Q: What does r2SCAN give for cubic perovskite SrFeO3 (space group Pm-3m)?
A: The net magnetization is 0.8 μB/atom.
In experiments on it, the saturation moment per atom is 0.7 μB (in a saturating field, 4 K, pulsed-field magnetization along [111]).

Task: estimate the r2SCAN result for Sn2InN (space group R3m).
Answer: E_form 0.3 eV per atom